CaPtAsN (P4/nmm) was studied in HSE03, where its density of states within about 0.2 eV of the Fermi energy equals 0.386 states/eV per atom.
orthorhombic OsB2 was studied in AM05, where its density of states within about 0.2 eV of the Fermi energy equals 0.204 states/eV per atom.
AuCd-type PtMo ((010) in-plane biaxial strain of -2.4%, no out-of-plane cell relaxation) was studied in AM05, where its density of states within about 0.2 eV of the Fermi energy equals 0.728 states/eV per atom, its avg. Fermi velocity vF equals 3.697 10⁵ m/s, its energy relative to the unstrained structure equals 43.48 meV atom⁻¹ and its average of the two in-plane principal stresses (tension taken as positive) equals -20.72 GPa.
Within HSE, ZnCoZrSc (#99) (applied [001]–[100] shear of +1.5%) is found to have a density of states within about 0.2 eV of the Fermi energy of 0.445 states/eV per atom, a spin polarization near the Fermi level of -8.91 %, a largest on-site spin moment of 1.787 Bohr magnetons, an energy relative to the unstrained structure of 1.014 meV atom⁻¹ and a σ_shear of 1.198 GPa.
FeZn (Pm-3m) was studied in r²SCAN, where its density of states within about 0.2 eV of the Fermi energy equals 0.528 states/eV per atom, its avg. Fermi velocity vF equals 5.371 10⁵ m/s, its spin polarization near the Fermi level equals -50.09 % and its largest on-site spin moment equals 2.930 Bohr magnetons.
FeCo2Si (#225) (uniaxial [001] strain of -3.6%, laterally clamped) was studied in OFR2, where its density of states within about 0.2 eV of the Fermi energy equals 0.787 states/eV per atom, its avg. Fermi velocity vF equals 2.906 10⁵ m/s, its spin polarization near the Fermi level equals -57.76 %, its largest on-site spin moment equals 2.793 Bohr magnetons, its energy relative to the unstrained structure equals 15.71 meV atom⁻¹ and its uniaxial stress σ (positive in tension) equals -12.10 GPa. Experiment gives unstrained FeCo2Si (L2_1 full Heusler, Fm-3m) an ordered moment of 2.6 μB (for Fe, 300 K, XMCD at L2).
GaAuTa2 (#35) was studied in HSE, where its density of states within about 0.2 eV of the Fermi energy equals 0.344 states/eV per atom and its avg. Fermi velocity vF equals 5.460 10⁵ m/s.
Al3Pt4Ti (#139) was studied in r²SCAN+SOC, where its density of states within about 0.2 eV of the Fermi energy equals 0.408 states/eV per atom.
InTi2N (#166) was studied in SOGGA, where its density of states within about 0.2 eV of the Fermi energy equals 0.597 states/eV per atom and its avg. Fermi velocity vF equals 2.510 10⁵ m/s.
MoTiS3Te (#156) (4 GPa) was studied in DFT-LDA, where its density of states within about 0.2 eV of the Fermi energy equals 0.772 states/eV per atom and its largest on-site spin moment equals 0.000 Bohr magnetons.
Al3Co2Ni (#123) was studied in WC, where its density of states within about 0.2 eV of the Fermi energy equals 0.580 states/eV per atom.
CuMo2Ti3 (#123) was studied in GGA-PBEsol, where its density of states within about 0.2 eV of the Fermi energy equals 1.111 states/eV per atom.
Within HSE, Ag2CaGe2 (#139) is found to have a density of states within about 0.2 eV of the Fermi energy of 0.263 states/eV per atom.
NiTaSi (#216) (15 GPa) was studied in GGA-PBEsol, where its density of states within about 0.2 eV of the Fermi energy equals 0.694 states/eV per atom, its avg. Fermi velocity vF equals 4.014 10⁵ m/s, its orientationally averaged unscreened plasma frequency equals 4.989 eV and its orientation-averaged ρλ product equals 8.741 10⁻¹⁶ Ω m².
Within r²SCAN, Ti2Co (I4/mmm) (at 8 GPa) is found to have a density of states within about 0.2 eV of the Fermi energy of 0.737 states/eV per atom, an avg. Fermi velocity vF of 3.538 10⁵ m/s, a spin polarization near the Fermi level of -0.16 % and a largest on-site spin moment of 1.134 Bohr magnetons.
Within HSE, Sn2Rh3Ba (#191) (remark: doubtful: differences from other cells or methods may come from unequal k-meshes, smearings or other settings) is found to have a density of states within about 0.2 eV of the Fermi energy of 0.323 states/eV per atom.
Within DFT-LDA, AlMn2B2 MAB phase (#65) (-2% axial strain in the [100] direction) is found to have a density of states within about 0.2 eV of the Fermi energy of 0.641 states/eV per atom, a spin polarization near the Fermi level of 19.93 % and a largest on-site spin moment of 0.348 Bohr magnetons. Measurements on unstrained AlMn2B2 (Cmmm) find an ordered moment of 0.71 μB (for Mn, at 1.6 K, by neutron diffraction).
Within HSEsol, ReW2 (#65) is found to have a density of states within about 0.2 eV of the Fermi energy of 0.542 states/eV per atom.
ZrTe2 (#166) was studied in HSE06+D3(BJ), where its density of states within about 0.2 eV of the Fermi energy equals 0.205 states/eV per atom.
Within HSE, Mo2Si3C5 (#160) (-1% axial strain in the [0001] direction) is found to have a density of states within about 0.2 eV of the Fermi energy of 0.216 states/eV per atom, an energy relative to the unstrained structure of 1.507 meV atom⁻¹ and a uniaxial stress σ (positive in tension) of -4.455 GPa.
Within rSCAN, Ti6PdSb (Pm-3) is found to have a density of states within about 0.2 eV of the Fermi energy of 0.939 states/eV per atom.
Within GGA-PBEsol, AlZn4 (#12) is found to have a density of states within about 0.2 eV of the Fermi energy of 0.284 states/eV per atom, an orientationally averaged unscreened plasma frequency of 10.53 eV and an orientation-averaged ρλ product of 6.689 10⁻¹⁶ Ω m².
Within MS-B86bl, PtTa (#129) (-1.5% equibiaxial strain in (100)) is found to have a density of states within about 0.2 eV of the Fermi energy of 0.467 states/eV per atom, an avg. Fermi velocity vF of 5.583 10⁵ m/s, an energy relative to the unstrained structure of 6.018 meV atom⁻¹ and an average of the two in-plane principal stresses (tension taken as positive) of -3.660 GPa.
Bi2ZrCu2 (#164) was studied in GGA-PBEsol, where its density of states within about 0.2 eV of the Fermi energy equals 0.406 states/eV per atom, its VRH shear modulus G equals 15.66 GPa, its Hill Young's modulus EH equals 42.22 GPa, its elastic constant C11 equals 113.5 GPa, its elastic constant C12 equals 59.64 GPa and its elastic constant C13 equals 19.82 GPa.